Computed values

We ran PBE0 on PbTiO3 (Pm-3m) (on the lattice of PbZrO3) and found that its calculated bandgap energy is 3.49 eV. When monoclinic MgInSe2I (P2/m, no. 10) is calculated with HSE06@PBE, the calculated bandgap energy is 1.18 eV. When orthorhombic ZnSiN2 (Pna21) is calculated with PBEsol, the cell volume per atom is 10.3 Å3/atom. We ran r2SCAN on cubic ordered PbHf0.5Ti0.5O3 (Fm-3m, no. 225) and found that its conduction-band effective mass is 0.85 m0. We ran LDA on monoclinic GeSi2N4 (Cc, no. 9) ((001) biaxial strain, ε = -2.25%) and found that its conduction-band effective mass is 0.75 m0. When cubic Ba2SrIrO6 (Fm-3m, no. 225) is calculated with PBEsol (remark: not the ground state; doubtful), the density of electronic states g(E) within roughly 0.2 eV on either side of the Fermi level is 0.886 states/eV per atom and the DOS spin polarization near E_F is 27.74 %. When monoclinic Ge2BiSbTe5 (Cm, no. 8) ((001) biaxial strain, ε = -0.75%) is calculated with HSE06, the calculated smallest valence-to-conduction band gap at the same k-point is 0.403 eV. When tetragonal RuCu2Al6 (I4/mmm, no. 139) (P = 3 GPa) is calculated with r2SCAN, the unit-cell parameter a is 4.028 Å, the unit-cell parameter c is 17.43 Å, the crystal density is 4.582 g cm⁻³, the mean nearest-neighbor separation is 2.474 Å, the minimum distance from Al to its nearest neighbors is 2.452 Å and the largest Al–ligand distance in the first coordination shell is 2.507 Å. We ran HSE06 on trigonal ordered Ba0.5Ca0.5ReH9 (P-3m1, no. 164) (+3.6% axial strain along [0001] at fixed cross-section) and found that its calculated smallest valence-to-conduction band gap at the same k-point is 4.740 eV. When α-elemental gallium (+2% strain applied along the [010] axis) is calculated with PBEsol, the lowest zone-center optical phonon frequency (negative if imaginary) is 69.37 cm^-1. When TaNiAl2 (I-4m2) (-4.5% uniaxial strain along [001], other dimensions held) is calculated with optB86b-vdW, the calculated bandgap energy is 0.00 eV. We ran PET-OMAD-S (machine-learned potential) on Pb4MgSe3Te2 (R3m) and found that its lowest zone-center optical phonon frequency (negative if imaginary) is 32.26 cm^-1. We ran rev-vdW-DF2 on tetragonal MgSnO2 (P4/nmm, no. 129) and found that its calculated smallest valence-to-conduction band gap at the same k-point is 1.793 eV. We ran PBEsol on B2 NiZn (-3.6% strain applied along the [001] axis) and found that its cell volume per atom is 11.5 Å3/atom. Measurements on unstrained NiZn (Pm-3m) find a volume of 12.30 Å³/atom (diffraction). When hexagonal Ta2NbN3 (P-6, no. 174) ((0001) biaxial strain, ε = -2.4%) is calculated with PBE, the unit-cell parameter a is 5.109 Å, the unit-cell parameter c is 2.960 Å, the crystal density is 12.33 g cm⁻³, the mean nearest-neighbor separation is 2.063 Å, the minimum distance from Ta to its nearest neighbors is 2.016 Å and the largest Ta–ligand distance in the first coordination shell is 2.151 Å. When rhombohedral MnAsO3 (R3m, no. 160) is calculated with PBEsol, the ΔE_f is -1.40 eV/atom. When rhombohedral ordered In0.25Ga0.75P (R3m, no. 160) ((0001) biaxial strain, ε_∥ = +3%, ε_⊥ = 0) is calculated with PBEsol, the lowest zone-center optical phonon frequency (negative if imaginary) is 53.07 cm^-1. When orthorhombic ordered MgSi0.25Ge0.75 (Amm2, no. 38) is calculated with PET-OMat-S (machine-learned potential), the cell volume per atom is 19.5 Å3/atom. We ran PBEsol on cubic ordered GaSb0.25As0.75 (P-43m, no. 215) (+3% axial strain along [110] at fixed cross-section) and found that its mean nearest-neighbor separation is 2.503 Å, its minimum distance from Ga to its nearest neighbors is 2.488 Å and its largest Ga–ligand distance in the first coordination shell is 2.622 Å. We ran r2SCAN on monoclinic ordered Hg0.25Zn0.75S (Pm, no. 6) ((010) biaxial strain, ε = +1%) and found that its unit-cell parameter a is 6.473 Å, its unit-cell parameter b is 3.841 Å, its unit-cell parameter c is 6.845 Å, its crystal density is 5.123 g cm⁻³, its mean nearest-neighbor separation is 2.366 Å and its minimum distance from Zn to its nearest neighbors is 2.311 Å. We ran PBE on NbMoCo6 (P-6m2) (-1.2% uniaxial strain along [11-20]) and found that its cell volume per atom is 11.7 Å3/atom. When In2Ga3AlP6 (Cm) (+0.8% biaxial strain in the (100) plane) is calculated with PBEsol, the cell volume per atom is 22.1 Å3/atom. When orthorhombic SrCaGe (Pnma, no. 62) (in the SrCaSn lattice) is calculated with PBE (remark: doubtful: the gap is so narrow that the bands may be inverted), the conduction-band effective mass is 0.06 m0. When trigonal TiPd6Ge3Si3 (P3m1, no. 156) is calculated with RPBE (remark: not the ground state), the density of electronic states g(E) within roughly 0.4 eV on either side of the Fermi level is 0.523 states/eV per atom, the DOS spin polarization near E_F is 10.83 % and the largest local spin magnetic moment μ_spin is 0.742 Bohr magnetons. When a 2D slab of nickelous oxide (NiO) (in the SnO lattice) is calculated with WC (remark: doubtful: the cell isn't fully relaxed), the magnetic moment per atom is 0.66 μ_B/atom. We ran PBEsol on orthorhombic VTa3Si4 (Pmmm, no. 47) and found that its ΔE_f is -0.31 eV/atom. We ran TPSS on cubic titanium (Ti) (Im-3m, no. 229) and found that its density of electronic states g(E) within roughly 0.2 eV on either side of the Fermi level is 2.147 states/eV per atom and its mean Fermi velocity ⟨v_F⟩ is 3.126 10⁵ m/s. When rhombohedral Ga6AlP3As4 (R3m, no. 160) (+1.5% strain applied along the [11-20] axis) is calculated with PBEsol, the average transverse strain is -0.351 %. When monoclinic Ag2CeYSe4 (C2/m, no. 12) (in the Na2CeYSe4 lattice) is calculated with PBEsol, the magnetic moment per atom is 0.12 μ_B/atom. We ran PBE on orthorhombic ordered Cu3Sn0.5Si0.5 (Pmm2, no. 25) (remark: doubtful: it includes the strain energy of another functional's geometry) and found that its ΔE_f is 0.01 eV/atom. We ran LDA on orthorhombic ordered TiSi0.5Ge0.5 (Pmmm, no. 47) and found that its cell volume per atom is 14.5 Å3/atom. We ran HSE06@PBE on a 2D slab of ordered InSe0.75S0.25 (ε_biax = +2.4% in plane) (remark: doubtful) and found that its ionization potential is 6.28 eV.